Compound	Space group	System	Method	Remark	Result	observed
Sn2Si3Ge5	I-4m2	+1.2% biaxial strain in the (001) plane	MACE-MPA-0 (machine-learned potential)	-	strain energy 1.659 meV atom⁻¹; average of the two in-plane principal stresses (tension taken as positive) 0.892 GPa	-
CrInO6Sr3	R-3c	-	r2SCAN	-	max. atomic spin moment ms 2.850 μ_B	-
Ge2SSe	-	sheet, +4% uniaxial strain along a shortest lattice vector, other dimensions held	PBEsol	-	average nearest-neighbor distance 2.431 Å; geometric thickness (center to center of the outermost atoms) 2.474 Å; shortest center-to-vertex distance in the Se coordination polyhedron 2.502 Å; longest Se–X distance (X = first-shell neighbor) 2.682 Å	-
AgAsNa	P6_3/mmc	-	WC	-	cell volume per atom 19.2 Å³ per atom	-
Cd2Zn8S8TeSe	Pm	+0.75% uniaxial strain along [100]	PBEsol	-	conduction-band effective mass 0.14 m₀	-
BiO3Ti	Pm-3m	-	MACE-MPA-0 (machine-learned potential)	without LO-TO splitting	highest Γ-point phonon frequency 482 cm^-1	-
Al3Ga3N5P	Cm	+3% biaxial strain in the (001) plane	MACE-MPA-0 (machine-learned potential)	-	cell volume per atom 13.1 Å³ per atom	-
GaInO6Zn3	R3m	+1.2% biaxial strain in the (0001) plane	PBEsol	-	strain energy 2.638 meV atom⁻¹; average of the two in-plane principal stresses (tension taken as positive) 2.980 GPa	-
β-cristobalite SiO2	I-42d	-	PBE+D3(BJ)	-	cell volume per atom 14.7 Å³ per atom	SiO2 (P3221): volume = 12.56 Å³/atom (298 K, diffraction)
NbO6ScSr2	I4/m	+3% uniaxial strain along [100]	MACE-MPA-0+D3(BJ) (machine-learned potential)	-	strain energy 7.141 meV atom⁻¹; uniaxial stress σ (positive in tension) 5.722 GPa	-
B2CoNi2Pt	Fmm2	-	rVV10	-	net magnetization 0.16 μB per atom	-
InBNSb	P3m1	-	SevenNet-0 (machine-learned potential)	doubtful: it relaxed to a cell whose proportions differ from the given one's by over 8%	lowest zone-centre optic mode frequency (negative when imaginary) 62.90 cm^-1	-
Si3Ta2W	Cmcm	-	PBEsol	-	calculated bandgap energy 0.00 eV	-
cubic Laves phase Au2Pb	-	+2% biaxial strain in the (001) plane, other dimensions held	EAM (force field)	-	strain energy 11.09 meV atom⁻¹; average of the two in-plane principal stresses (tension taken as positive) 3.987 GPa	-
AsCdHgI	R3m	-3% biaxial strain in the (0001) plane	LDA	-	cell volume per atom 30.4 Å³ per atom	-
ordered Hf0.5Zr0.5N	P4/mmm	+0.8% biaxial strain in the (001) plane	r2SCAN	-	cell volume per atom 11.9 Å³ per atom	-
Pb2Pd5V3	R-3m	-	PBE	-	lattice parameter along the a axis 4.561 Å; lattice constant c 57.12 Å	-
Bi2Se3	-	2D slab	HSE06@PBE	-	EA 4.95 eV	-
Co2CuNi	I4/mmm	-	MACE-MPA-0 (machine-learned potential)	-	cell volume per atom 11.2 Å³ per atom	-
AsSbSeTe2	-	2D slab	HSE03	-	calculated bandgap energy 0.91 eV	-
InS	-	2D slab	SCAN	-	ionization potential 6.63 eV	-
ordered Mg1.5Zn0.5SnO4	R-3m	+1.6% uniaxial strain along [0001]	rigid-ion Morse (force field)	-	strain energy 2.134 meV atom⁻¹; uniaxial stress σ (positive in tension) 3.733 GPa	-
PdPtSn8	C222	+3% uniaxial strain along [100], other dimensions held	LAK	doubtful	N(E) within ~0.2 eV of EF 0.325 states/eV per atom	-
Pd2SeTe	P-6m2	-1% biaxial strain in the (0001) plane	PET-MAD-S 1.6 (machine-learned potential)	-	lowest zone-centre optic mode frequency (negative when imaginary) 77.64 cm^-1	-